Simulation summary

crystal & symmetry & case & measured & method & remark & V/N [Å³/atom] \\
\hline
TlCuO2 & P63/mmc & -1.5% biaxial strain in the (0001) plane & - & SevenNet-l3i5 (machine-learned potential) & - & 15.6 \\
F6 Li2 Mo1 & P312, #149 & - & F6 Li2 Mo1 (P42/mnm): volume = 11.21 Å³/atom (diffraction) & DFT-r2SCAN & - & 10.9 \\
Ga6 S3 Se2 Te1 & P3m1, #156 & +1% uniaxial deformation along [1-100] & - & r²SCAN+D3(BJ) & - & 24.0 \\
Fe1 In1 Sc2 & P4/mmm, #123 & - & - & PET-OMat-S (machine-learned potential) & - & 18.8 \\
Mg3 S1 Se2 & P3m1, #156 & - & - & PET-OMAD-S+D3(BJ) (machine-learned potential) & - & 24.1 \\
HfV6P4 & P-6m2 & - & - & DFT-PBEsol & - & 13.2 \\
CuAgSn6 & R-3 & - & - & DFT-PBEsol & - & 23.9 \\
Fe2 In1 Mn1 & P4/mmm, #123 & - & - & DFT (LDA) & - & 12.6 \\
Ga4Al3As7 & P1 & - & - & DFT-PBEsol & - & 23.0 \\
Al1 In2 P3 & C2/m, #12 & (001) in-plane biaxial strain of +1.5% & - & DFT-r2SCAN & - & 20.1 \\
Li2 Si1 Te3 & Imm2, #44 & - & - & DFT-PBEsol & - & 28.7 \\
Pt3 Sb2 Zn1 & Cmcm, #63 & - & - & DFT-r2SCAN & - & 19.4 \\
Ga2 Ir2 Sc1 Sr1 & P-3m1, #164 & - & - & SevenNet-l3i5 (machine-learned potential) & - & 20.6 \\
Cd1 Se5 Sn4 & I4/m, #87 & (001) in-plane biaxial strain of -1.5% & - & DFT-r2SCAN & doubtful: the cells may differ in a second way, such as a distortion that only some of them made, so their differences needn't come from the stated change & 26.3 \\
Te3 Ti2 & R-3, #148 & - & - & SevenNet-0 (machine-learned potential) & - & 25.3 \\
Pd5 Pt2 & C2/m, #12 & (001) in-plane biaxial strain of +2% & - & EAM (force field) & - & 14.8 \\
In2 Mg1 N1 & P63/mmc, #194 & - & - & SevenNet-0 (machine-learned potential) & - & 19.9 \\
hexagonal WC & P-6m2 & -2.4% uniaxial strain along [1-100] & unstrained WC (P-6m2): volume = 10.38 Å³/atom (300 K, diffraction) & DFT-r2SCAN & - & 10.3 \\
Cu2 Ge1 Te4 Zn1 & Fmm2, #42 & - & - & DFT-PBEsol & - & 26.6 \\
ordered CdS0.25Se0.5Te0.25 & Amm2, #38 & 2 GPa & - & DFT-r2SCAN & - & 28.4 \\
Be1 Hg4 Mg1 Se6 & P3m1, #156 & - & - & SevenNet-0 (machine-learned potential) & - & 27.8 \\
Fe1 Si2 & Fm-3m, #225 & - & Fe1 Si2 (P4/mmm): volume = 12.88 Å³/atom (diffraction) & MACE-MPA-0 (machine-learned potential) & - & 13.1 \\
C8H4N2 & P21/c & - & volume = 11.77 Å³/atom (293 K, diffraction) & rVV10 & - & 10.9 \\
B1 Pd3 Sr1 & Imma, #74 & - & - & vdW-DF2 & - & 20.2 \\
Nb3CoNi2Si3 & P3m1 & - & - & DFT-r2SCAN & - & 15.1 \\
Na2 O1 & P63/mmc, #194 & - & Na2 O1 (Fm-3m): volume = 14.25 Å³/atom (diffraction) & DFT-PBEsol & - & 22.2 \\
C2H4N2S2 & P21/c, #14 & - & - & PET-MAD-S 1.6+D3(BJ) (machine-learned potential) & - & 12.0 \\
B2 FeSi & - & (111) in-plane biaxial strain of +0.5% & - & r²SCAN+rVV10 & - & 10.1 \\
ordered W0.5Mo0.5S0.5Te1.25Se0.25 & Cm, #8 & (001) in-plane biaxial strain of -1.5% & - & HSE06+D3 & - & 22.6 \\
Mn14FeSn & Amm2 & - & - & SevenNet-0 (machine-learned potential) & - & 11.4 \\
Ba2SrY3Ag3Sn3 & Imm2 & +2% biaxial strain in the (100) plane & - & DFT-PBEsol & - & 28.8 \\
ordered Ta1.5Nb0.5O5 & Cm, #8 & (001) in-plane biaxial strain of +0.8% & - & PET-OMat-S+D3(BJ) (machine-learned potential) & - & 14.2 \\